Simulation summary

We ran CAM-B3LYP on zinc-blende ZnTe (uniaxial strain ε = +1.5% along [111]) and found that its calculated minimum direct band gap is 4.642 eV. Measurements on unstrained ZnTe (F-43m) find a band gap of 2.26 eV (bulk).
We ran WC on Pb₂Hg₄Se₃S₃ (space group P1, no. 1) (+3% biaxial (001) strain at constant perpendicular cell length) and found that its calculated minimum direct band gap is 1.475 eV.
When 2H-YCuO₂ (space group P6₃/mmc, no. 194) ((101̄0) biaxial strain, ε = +0.8%) is calculated with PBE0, the calculated minimum direct band gap is 4.869 eV.
When ScIn₂GaN₄ (space group C2/m, no. 12) ((010) biaxial strain, ε = +3%) is calculated with DD-RSH-CAM, the calculated minimum direct band gap is 1.782 eV.
When RbAgTiF6 (space group P312) (on the lattice of KAgTiF6) is calculated with DFT-LDA, the calculated minimum direct band gap is 2.268 eV.
When rhombohedral perovskite KNbO₃ ((0001) biaxial strain, ε = -2%) is calculated with DFT (PBEsol), the calculated minimum direct band gap is 2.828 eV.
We ran HSE06 hybrid DFT on MoO₃-II (space group P2₁/m, no. 11) (uniaxial strain ε = -0.75% along [001]) and found that its calculated minimum direct band gap is 4.272 eV. As measured, MoO3 (orthorhombic alpha-MoO3, Pnma) has a smallest direct gap of 3.2 eV (nanostructure, diffuse reflectance spectroscopy).
We ran HSE06 hybrid DFT on MgS2 (space group Pnnm) (on the lattice of MgSe2) and found that its calculated minimum direct band gap is 2.922 eV.
When Mg2LaNbO6 (space group I4/m) is calculated with MN12-SX, the calculated minimum direct band gap is 3.038 eV.
We ran r2SCAN+rVV10 on AlS (space group Fmm2) and found that its calculated minimum direct band gap is 2.836 eV.
When HfSnGe₂O₈ (space group I4̄, no. 82) is calculated with HSE06 hybrid DFT, the calculated minimum direct band gap is 4.250 eV.
We ran TASK on KYSe₂ (space group R3̄m, no. 166) and found that its calculated minimum direct band gap is 4.047 eV.
When Sr3As2 (space group P-3m1) (on the lattice of Ca3As2) is calculated with HSE06 hybrid DFT, the calculated minimum direct band gap is 1.761 eV.
We ran DFT-LDA on TiSiC₂ (space group P3m1, no. 156) (uniaxial strain ε = -2% along [0001]) and found that its calculated minimum direct band gap is 1.029 eV.
When MgTe (space group F4̄3m, no. 216) (uniaxial strain ε = +1% along [001]) is calculated with LAK, the calculated minimum direct band gap is 3.178 eV. Measurements on unstrained MgTe (F-43m) find a band gap of 3.67 eV (2 K).
When Zn₄SSeTe₂ (space group Cm, no. 8) is calculated with HSE06 hybrid DFT, the calculated minimum direct band gap is 1.360 eV.
We ran LDA+U on K₃Zn₂F₇ (space group I4/mmm, no. 139) ((100) biaxial strain, ε = +2.4%) and found that its calculated minimum direct band gap is 5.294 eV.
When CdGePAs (space group I212121) is calculated with HSE06 hybrid DFT, the calculated minimum direct band gap is 1.059 eV.
We ran GW (G0W0 from HSE06) on RbTlPdF₃Br (space group Pm, no. 6) and found that its calculated minimum direct band gap is 4.856 eV.
When ferroelectric LiNbO₃ ((0001) biaxial strain, ε = -2%) is calculated with HSE06 hybrid DFT, the calculated minimum direct band gap is 5.139 eV. Experimentally, unstrained LiNbO3 (R3c) has a smallest direct gap of 4.3 eV (single crystal, 298 K, direct transition).
We ran revM11 on SrBrI (space group P4/nmm) and found that its calculated minimum direct band gap is 9.279 eV. When SrBrI (Pnma) is measured, the optical gap is 5.7 eV (78 K).
We ran evGW0@r2SCAN on Ca2AgO6I (space group R3) and found that its calculated minimum direct band gap is 3.914 eV.
When Sr₂CaMoO₆ (space group C2/m, no. 12) is calculated with revTPSS, the calculated minimum direct band gap is 2.484 eV. When Sr2CaMoO6 (P21/c) is measured, the optical gap is 2.7 eV (at room temperature, from the onset of optical absorption).
When chalcopyrite AgAlS2 (space group I-42d) (-1% uniaxial strain along [001]) is calculated with GLLB-SC, the calculated minimum direct band gap is 3.773 eV. When unstrained AgAlS2 (I-42d) is measured, the band gap is 3.13 eV (single crystal, room-temperature gap).